First-principles data

compound  space group  system  method  remark  result  experimental value
Cs2Ni3S4  Fmmm  (110) surface, 7.6 Å film  r2SCAN  -  largest local magnetic moment (spin contribution) 0.681 μ_B  -
(010)-oriented ErNa3Cl6 surface  P2_1/c  film thickness 7.3 Å  HSE06  -  largest local magnetic moment (spin contribution) 2.963 μ_B  -
Al2Fe3Si3  P-1  Cu_Al center (13-fold site), 1/8 substitution  LDA  -  largest local magnetic moment (spin contribution) 0.000 μ_B  -
ZnMnBaF6  P312  -  PBEsol+SOC  -  largest local magnetic moment (spin contribution) 4.546 μ_B; maximum absolute m_orb over all atomic sites 0.000 μ_B  -
(010)-oriented InMoO4 surface  Cmmm  film thickness 6.8 Å  r²SCAN+rVV10  -  largest local magnetic moment (spin contribution) 0.675 μ_B  -
MnSr2Ge2O7 melilite  -  -  PBEsol  -  largest local magnetic moment (spin contribution) 4.042 μ_B  ordered moment = 3.99 μB (for Mn, 2.5 K, neutron powder diffraction)
MnLa4OS6  P6_3mc  -  LDA  not the ground state  largest local magnetic moment (spin contribution) 4.560 μ_B  -
Rb2MnHgCl6  Fm-3m  (100) surface, 10.8 Å film  HSE06  not the ground state  largest local magnetic moment (spin contribution) 4.586 μ_B  -
CuCNS  P6_3mc  Ta_Cu center, 1/8 substitution  HLE17  doubtful: differences from other cells or methods may come from unequal k-meshes, smearings or other settings  largest local magnetic moment (spin contribution) 1.120 μ_B  -
VCa2O3  Immm  -  r²SCAN-L  -  largest local magnetic moment (spin contribution) 2.468 μ_B  -
VMoSe2Te2  Pm  nanosheet, layer number N = 1  HSE06  -  largest local magnetic moment (spin contribution) 1.511 μ_B  -
PtSrH4  Immm  V_H⁰ center, 36-atom host supercell  r2SCAN  -  largest local magnetic moment (spin contribution) 0.313 μ_B  -